Q: What does r2SCAN give for BaMg2Cu [Cmcm, #63]?
A: The real dielectric function ε_1(633 nm) is -3.5 and the imaginary part of the dielectric function at 633 nm is 18.

Q: What does r2SCAN give for VRh2Ir [Ama2, #40]?
A: The V 3d contribution to N(E_F) in states per eV per V atom is 0.40, the Rh 4d contribution to N(E_F) in states per eV per Rh atom is 0.47 and the Ir 5d contribution to N(E_F) in states per eV per Ir atom is 0.38.

Q: What does r2SCAN give for K3Ru2O6 [R3, #146]?
A: The m_e* along c is 24 m_0.

Task: estimate the r²SCAN+rVV10 result for Ag2HgI3Br [Cm, #8].
Answer: average volume per atom 35 A^3/atom

Q: What does r2SCAN give for Sr2Au3Ga6 [P-62m, #189]?
A: The DOS at E_F is 0.37 per eV per atom.

Task: estimate the r2SCAN result for La2Cr2Si2N [C2/m, #12].
Answer: La 5d orbital occupancy per atom 2.0, occupied La 5d band center relative to the Fermi level -2.38 eV, La 4f orbital occupancy per atom 0.2, occupied La 4f band center relative to the Fermi level -1.87 eV, Cr 3d orbital occupancy per atom 4.9 and occupied Cr 3d band center relative to the Fermi level -1.99 eV

Task: estimate the r²SCAN+rVV10 result for Cs2SrSnBr6 [P4/mmm].
Answer: Cs 5p orbital occupancy per atom 6.0, VBM-referenced center of mass of the occupied Cs 5p partial DOS -9.00 eV, Sn 5s orbital occupancy per atom 1.9, VBM-referenced center of mass of the occupied Sn 5s partial DOS -5.89 eV, Sn 5p orbital occupancy per atom 1.5 and Br 4p orbital occupancy per atom 5.6

Task: estimate the r2SCAN result for Ni20Sn3B6 [Fm-3m, #225].
Answer: calculated band gap 0.0 eV

Q: What does r²SCAN+rVV10 give for C22H22CoN4O6 [P-1, #2]?
A: The opposite-spin valence band edge below the VBM is 0.36 eV and the onset of opposite-spin states above the bottom of the conduction band is 0.03 eV.

Q: What does r²SCAN+U give for CuZnAuO4 [Imma]?
A: The average Bader charge of Cu is 1.28 e, the average Bader charge of Zn is 1.39 e, the average Bader charge of Au is 1.21 e and the average Bader charge of O is -0.97 e.

Q: What does r²SCAN shifted to the HSE06 gap give for RbLaPd2H6 [C2/c]?
A: The b-axis refractive index at 589 nm is 2.35, the refractive index at 589 nm for light polarized at 43° to a is 2.32 and the refractive index (589 nm, 18° from c) is 3.99.

Task: estimate the r2SCAN result for YCoSn2 [P-1].
Answer: average volume per atom 22 A^3/atom

Q: What does r²SCAN + SOC give for SrFeAl3 [Pm-3m]?
A: The μ_orb of Fe (spins ∥ a) is 0.016 μ_B.

Q: What does r²SCAN+rVV10 give for Ba2TiSe5 [P21/c, #14]?
A: The splitting of the top two valence bands is 0.00 eV.

Q: What does r2SCAN give for Sc2MgRh4In [P4/mmm, #123]?
A: The unscreened Drude plasma energy is 4.34 eV, the energy of the lowest plasmon mode is 12.28 eV, the −ε′/ε″ (633 nm) is 0.46, the solar absorptance of an opaque sample is 42 %, the luminous transmittance of a 10 nm thick film is 36 % and the spectral width of the indefinite-permittivity range is 0.00 eV.

Task: estimate the r²SCAN + SOC result for Ag2SO4 [I-42m, #121].
Answer: spin-splitting energy ΔE (VB) 0.00 meV and spin-orbit-induced spin splitting in the conduction band 0.00 meV

Q: What does r2SCAN give for RbTaN2 [I-42d, #122]?
A: The calculated lowest direct bandgap is 2.88 eV and the calculated E_g (with SOC) is 2.77 eV.
Experiment gives RbTaN2 (Pbca) a band gap of 2.5 eV (powder, diffuse reflectance).

Q: What does r²SCAN+rVV10 give for C4H10N4O2 [P-1, #2]?
A: The ΔE_f is -0.4 eV atom⁻¹.

Q: What does HSE06 give for GaPCl [R-3m, #166]?
A: The calculated lowest direct bandgap is 1.72 eV and the calculated E_g (with SOC) is 1.69 eV.

Task: estimate the r2SCAN result for La5Sn2Si [Pbam, #55].
Answer: shear elastic modulus 24.5 GPa, E 62.8 GPa, negative ratio of transverse to axial strain 0.28, crystallographic density D_x 5.98 g/cc, K 47.3 GPa and universal anisotropy index A^U 0.69

Q: What does r2SCAN give for MgAgGa2 [P4/mmm, #123]?
A: The ω_p is 9.37 eV, the Fermi-surface rms average of v_F is 13.9 ×10⁵ m/s, the product of resistivity and mean free path is 7.99 ×10⁻¹⁶ Ω m², the min. plasma freq. is 8.44 eV, the largest intraband plasma frequency is 9.80 eV and the electrical resistivity times electron mean free path (ρ·λ) for transport along the best axis is 7.36 ×10⁻¹⁶ Ω m².

Task: estimate the r2SCAN result for Dy3FeGaSe7 [P63, #173].
Answer: bulk modulus divided by modulus of rigidity 2.03, P-wave velocity V_P 3.69 km/s, shear sound velocity 2.01 km/s, v_m 2.25 km/s, θ_D 234 K and amorphous limit of the lattice thermal conductivity 0.53 W/mK

Q: What does r2SCAN give for La4Rh3Zn [Pmm2, #25]?
A: The product of resistivity and electron mean free path along the least favourable axis is 19.5 ×10⁻¹⁶ Ω m².

Task: estimate the GW (G₀W₀@r²SCAN) result for HfSnO4 [Cmmm, #65].
Answer: calculated band gap 4.7 eV

Q: What does r2SCAN give for DyPd2Si2 [I4/mmm]?
A: The unscreened Drude plasma energy is 5.60 eV, the unscreened plasma energy (minimum over polarisation directions) is 4.78 eV, the −ε′/ε″ (633 nm) is 0.47, the solar absorptance of an opaque sample is 39 %, the luminous transmittance of a 10 nm thick film is 43 % and the mean interband ε″ (800–2500 nm) is 27.

Task: estimate the r²SCAN+rVV10 result for SrPb2Se3 [Immm].
Answer: shortest Pb–Se distance 3.09 Å and shortest Sr–Se distance 3.09 Å

Task: estimate the r2SCAN result for La2RhTl8 [P4/mmm, #123].
Answer: ω_p 4.13 eV, Fermi-surface rms average of v_F 6.26 ×10⁵ m/s, product of resistivity and mean free path 19.1 ×10⁻¹⁶ Ω m², min. plasma freq. 3.39 eV, largest intraband plasma frequency 4.45 eV and electrical resistivity times electron mean free path (ρ·λ) for transport along the best axis 16.8 ×10⁻¹⁶ Ω m²

Q: What does r2SCAN give for Pd4Pt3Ga [C2/m, #12]?
A: The product of resistivity and electron mean free path along the least favourable axis is 11.8 ×10⁻¹⁶ Ω m².

Task: estimate the r²SCAN+rVV10 result for CsZnGaBr4 [P21/m, #11].
Answer: V_zz at the Cs nucleus 1.99 ×10²¹ V/m², EFG asymmetry (Cs) 0.03, modulus of the cesium nuclear quadrupole coupling e²Qq/h 0.165 MHz, highest Cs NQR frequency 0.035 MHz, V_zz at the Zn nucleus -1.60 ×10²¹ V/m² and EFG asymmetry (Zn) 0.62

Task: estimate the r2SCAN result for Pt2In14Ga3O8F15 [R-3, #148].
Answer: crystallographic density D_x 6.52 g/cc

Task: estimate the r²SCAN+rVV10 result for AgInSiSe4 [I-4, #82].
Answer: shear elastic modulus 13.4 GPa, E 35.6 GPa, negative ratio of transverse to axial strain 0.33, crystallographic density D_x 5.01 g/cc, K 33.8 GPa and universal anisotropy index A^U 1.4

Task: estimate the r2SCAN result for Ta2Mo4Ga3C3 [C2/c, #15].
Answer: average Bader volume per Ta atom 13.4 Å3, average Bader volume per Mo atom 14.0 Å3, average Bader volume per Ga atom 17.0 Å3 and average Bader volume per C atom 9.7 Å3